First-principles data

compound  space group  system  theory  remark  result  lab value
wurtzite zinc monoxide  -  -  BLYP  -  polycrystalline shear modulus G 45.5 GPa; isotropic Young's modulus 121 GPa; aggregate Poisson's ratio 0.331; elastic constant C11 185 GPa; elastic constant C12 94.9 GPa; elastic constant C13 79.8 GPa  shear modulus = 46 GPa (wurtzite, single crystal, average computed from measured stiffnesses), Young's modulus = 123.5 GPa (ceramic, pore-free), Poisson's ratio = 0.34, C11 = 209 GPa (zincite, single crystal, 298 K), C12 = 121.1 GPa (zincite, single crystal, 298 K), C13 = 106.1 GPa (300 K)
cadmium dichloride  #166  -  revTPSS  it relaxed far from the starting structure  volume per atom 31.8 Å^3/atom  volume = 24.94 Å³/atom (diffraction)
copper iron disulfide  #122  -  r2SCAN meta-GGA  -  volume per atom 18.0 Å^3/atom  volume = 18.22 Å³/atom (diffraction)
antifluorite dipotassium monosulfide  -  using the r2SCAN-rVV10 relaxed structure  DD-r2SCANH  -  calculated direct band gap 4.97 eV  -
sodium beta-alumina (NaAl11O17)  -  -  B3LYP  -  volume per atom 10.7 Å^3/atom  volume = 10.53 Å³/atom (diffraction)
α-caesium chloride  #221  using the r2SCAN-rVV10 relaxed structure  G0W0 from r2SCAN  -  calculated electronic band gap 8.46 eV  band gap = 8.3 eV (CsCl type, mostly low-temperature values)
RuGa2  #70  -  HSE06 hybrid DFT  -  volume per atom 13.9 Å^3/atom  -
Pb2VO2(SeO3)2Cl  P21  -  HSE06, corrected for spin-orbit coupling  -  formation energy -1.28 eV per atom  -